Simulation summary

Fe$_2$OSe (P4/mmm, No. 123); LDA (remark: not the ground state); formation energy: -0.59 eV/atom
ordered Sn$_{0.5}$Si$_{0.5}$O$_2$ (Pc, No. 7); PBEsol (remark: doubtful: it includes the strain energy of another functional's geometry); formation energy: -2.08 eV/atom
cesium rhenium sulfide (CsReS$_4$) (I4$_1$/amd, No. 141); PBE; formation energy: -0.58 eV/atom
GeSb$_2$S$_4$, 2D sheet; PBEsol; formation energy: -0.24 eV/atom
3C-BaRuO$_3$; PBE (remark: doubtful: it includes the strain energy of another functional's geometry); formation energy: -1.85 eV/atom
BaZnOS (Cmcm, No. 63); PBEsol; formation energy: -1.87 eV/atom
TaNb2P3 (P-3m1); PBE; formation energy: -0.57 eV/atom
V2MnFe (P4/mmm); LAK (remark: doubtful: it includes the strain energy of another functional's geometry); formation energy: 0.04 eV/atom
ordered Hf$_{0.5}$Zr$_{0.5}$C (P4/mmm, No. 123); PBEsol; formation energy: -0.98 eV/atom
scandium magnesium oxide (Sc$_2$MgO$_4$) (R3m, No. 160); LDA (remark: doubtful: it includes the strain energy of another functional's geometry); formation energy: -3.73 eV/atom
hafnium zirconium titanium oxide (HfZr$_2$TiO$_8$) (Pmm2, No. 25); PBE; formation energy: -3.29 eV/atom
pyrite-type PdS$_2$; LDA; formation energy: -0.42 eV/atom [expt.: PdS2 (Pbca): formation enthalpy = -19.4 kcal/mol (298 K)]
GePbCSn (P3m1); PBE; formation energy: 0.73 eV/atom
ordered Al$_{0.5}$Ga$_{0.5}$Bi (P$\bar{4}$m2, No. 115); TPSS (remark: doubtful: it includes the strain energy of another functional's geometry); formation energy: 0.11 eV/atom
LaTaO4 (Pmn21); r2SCAN; formation energy: -3.27 eV/atom
Mg$_2$Zn$_4$Se$_3$Te$_3$ (P3m1, No. 156); r2SCAN (remark: doubtful: it includes the strain energy of another functional's geometry); formation energy: -0.85 eV/atom
Ga$_4$PAs$_2$Sb (Cm, No. 8); PET-OMAD-S (machine-learned potential); formation energy: -0.26 eV/atom
Hf-Pd compound HfPd$_5$ (F$\bar{4}$3m, No. 216); PET-OMat-S (machine-learned potential); formation energy: -0.39 eV/atom
TaNbP2 (Imm2); r2SCAN; formation energy: -1.06 eV/atom
Fe-Pt compound FePt (R$\bar{3}$m, No. 166); r2SCAN (remark: doubtful: it includes the strain energy of another functional's geometry); formation energy: -0.19 eV/atom [expt.: FePt (P4/mmm): formation enthalpy = -45.9 kJ/mol (give or take 0.02)]
Ru-Co-In-Al compound Ru$_2$Co$_4$InAl (R$\bar{3}$m, No. 166); PBE; formation energy: 0.04 eV/atom
Nb$_6$CN$_5$ (P2/m, No. 10); PBEsol; formation energy: -1.12 eV/atom
scandium lead tantalum oxide (ScPb$_2$TaO$_6$) (P4/mmm, No. 123), optimization started from an orthorhombic Pmmm cell; SevenNet-l3i5 (machine-learned potential); formation energy: -2.33 eV/atom
FeOCl, 2D sheet; PBEsol (remark: not the ground state); formation energy: -0.96 eV/atom
BiInSe2Te (R3m); PBE (remark: doubtful: it includes the strain energy of another functional's geometry); formation energy: -0.33 eV/atom
In2AuSb3 (Cm), Cm order; RPBE (remark: doubtful: it includes the strain energy of another functional's geometry); formation energy: 0.07 eV/atom
cubic spinel CdIn$_2$O$_4$; SevenNet-0 (machine-learned potential); formation energy: -1.49 eV/atom
tungsten nitride (W$_5$N$_6$) (P6$_3$/mcm, No. 193); MACE-MPA-0 (machine-learned potential); formation energy: -0.27 eV/atom
BAl$_5$P$_6$ (Cm, No. 8); PET-OMAD-S (machine-learned potential); formation energy: -0.42 eV/atom
InGa$_2$PAs$_2$ (P3m1, No. 156); PBEsol; formation energy: -0.26 eV/atom
Ta2Al3C4 (P63/mmc); r²SCAN+SOC (remark: doubtful: it includes the strain energy of another functional's geometry); formation energy: -0.40 eV/atom
Mg$_2$NF (P$\bar{3}$m1, No. 164); PET-MAD-S 1.6 (machine-learned potential); formation energy: -1.77 eV/atom